Calculated properties

γ-TaON was studied in evGW0, where its computed band gap equals 3.63 eV. As measured, TaON (C2/m) has an optical gap of 2.15 eV (roughly, at an unstated temperature).

Within DD-r2SCANH with spin-orbit coupling, tetragonal HfBa2O4 in I4/mmm, tetragonal is found to have a computed band gap of 5.80 eV.

Within DD-r2SCANH with spin-orbit coupling, InB3O6 in C2 is found to have a computed band gap of 7.62 eV.

orthorhombic CdP2 was studied in DFT-HSE06, where its computed band gap equals 2.11 eV. Experimentally, CdP2 (phase not stated) has a band gap of 2.02 eV.

tetragonal Hf3GeO8 in I-42m, tetragonal was studied in DD-r2SCANH with spin-orbit coupling, where its computed band gap equals 7.23 eV.

Within DFT-r2SCAN, tetragonal GaCo6Ge in P4/mmm, tetragonal is found to have a computed band gap of 0.00 eV.

Within DFT-HSE06, orthorhombic GaCdON in Pca2_1, orthorhombic is found to have a computed band gap of 1.65 eV.

Within DFT-r2SCAN, tetragonal CuZrGe2 in P4/nmm, tetragonal is found to have a computed band gap of 0.00 eV.

orthorhombic Sc4O4Se3 in Amm2, orthorhombic was studied in DD-RSH-CAM with spin-orbit coupling, where its computed band gap equals 1.34 eV.

ferroelectric Nb2Bi2SrO9 was studied in an optimally tuned hybrid with spin-orbit coupling, where its computed band gap equals 4.05 eV. Measurements on it find a band gap of 3.43 eV (powder, UV-visible absorption edge).

Within DFT-r2SCAN, tetragonal VSbO4 in I4_1md, tetragonal is found to have a computed band gap of 0.12 eV.

Within DFT-r2SCAN, hexagonal GaCu3 in P6_3/mmc, hexagonal is found to have a computed band gap of 0.00 eV.

tetragonal ordered Mg0.25Cd0.5Zn0.25Te in I-4, tetragonal was studied in DFT-HSE06, where its computed band gap equals 2.08 eV.

tetragonal Ba2S3 in I4_1md, tetragonal was studied in HSEsol, where its computed band gap equals 2.53 eV.

triclinic CaAs2P in P-1, triclinic was studied in DFT-r2SCAN, where its computed band gap equals 0.00 eV.

tetragonal ordered Mg0.25Zn0.75Te in I-42m, tetragonal was studied in DFT-HSE06, where its computed band gap equals 2.39 eV. Experimentally, Mg0.25Zn0.75Te (alloy, F-43m) has a band gap of 2.4 eV (UV-vis-NIR transmittance).

Y6Al2N in Fm-3m was studied in DFT-r2SCAN, where its computed band gap equals 0.00 eV.

ZnIn2SnO6 in Ibca was studied in TASK, where its computed band gap equals 2.45 eV.

Within DFT-HSE06, Ba2YTaO6 in I4/m is found to have a computed band gap of 5.08 eV. As measured, Ba2YTaO6 (Fm-3m) has a band gap of 4.6 eV (powder, diffuse reflectance).

rhombohedral Ni16MgCa2 in R3m, rhombohedral was studied in DFT-r2SCAN, where its computed band gap equals 0.00 eV.

gamma-Y2Si2O7 was studied in DD-RSH-CAM with spin-orbit coupling, where its computed band gap equals 8.74 eV.

Within DFT-r2SCAN, GaAsO4 in P6222 is found to have a computed band gap of 3.93 eV.

Within an optimally tuned hybrid with spin-orbit coupling, tetragonal NbNaO3 in P4/mbm, tetragonal is found to have a computed band gap of 3.29 eV. Experimentally, NbNaO3 (Pbcm) has a band gap of 3.28 eV (approximate).

scheelite WCaO4 was studied in G0W0 with spin-orbit coupling, where its computed band gap equals 6.53 eV.